Formula & Space group & System & Functional & Calculated minimum vertical band gap [eV] & expt. \\
\hline
HgCd2S2Se & P3m1 & (11-20) surface, 4.2 Å film & HSEsol & 2.624 & - \\
(11-20) ordered Mg0.5Cd0.5S surface & P3m1 & 12.2 Å film & PBE & 2.302 & - \\
BaSnS2 (barium tin sulfide) & P2_1/c & (010)-oriented surface, 18.7 Å film & PBE & 1.819 & bulk BaSnS2 (monoclinic, P21/c): band gap = 2.4 eV \\
alpha-HfNCl & - & - & LDA & 2.128 & HfNCl (R-3m): smallest direct gap = 4.0 eV (powder, optical spectroscopy) \\
orthorhombic Sb2Se3 & Pnma & sheet, 2 layers & LDA & 0.787 & bulk Sb2Se3 (orthorhombic, Pnma): smallest direct gap = 1.17 eV (298 K) \\
(11-20) MgHg2S2Se surface & P3m1 & 6.4 Å film & HSE06@PBE & 2.137 & - \\
(11-20) CdZnSSe surface & P3m1 & 6.2 Å film & revPBE & 2.111 & Cd0.5Zn0.5S0.5Se0.5 (wurtzite, P63mc): band gap = 2.43 eV (film, 300 K, optical transmission) \\
(010) SnGeSi4 surface & Imm2 & 18.0 Å film, hydrogen-capped & GLLB-SC & 0.772 & - \\
(0001) MgGeO3 ilmenite surface & - & 9.2 Å film & PBE0@PBE & 6.353 & bulk MgGeO3 (Pbca): optical gap = 5.68 eV (polycrystal, 295 K, diffuse reflectance) \\
NaLaO2 & R-3m & - & HSE06@PBE & 5.917 & - \\
matlockite-type SrFBr & P4/nmm & (100) surface, 6.3 Å film & GLLB-SC & 8.642 & - \\
1T-HfSe2 & P-3m1 & two-dimensional crystal, 3 layers & PBE & 1.478 & bulk HfSe2 (1T, P-3m1): smallest direct gap = 2.02 eV (reflectivity) \\
PbSn3O4 (lead tin oxide) & Pmm2 & two-dimensional crystal, 2 layers & HSE06@PBE & 2.547 & - \\
In3Ga3S2Se4 & Cm & two-dimensional crystal, 1 layer & HSE06@PBE & 2.593 & - \\
HfSSe & P2_1/m & two-dimensional crystal, 1 layer & HSEsol & 1.470 & - \\
(11-20) ordered SnS0.5Se0.5 surface & R-3m & 4.1 Å film & HSE06 & 2.033 & - \\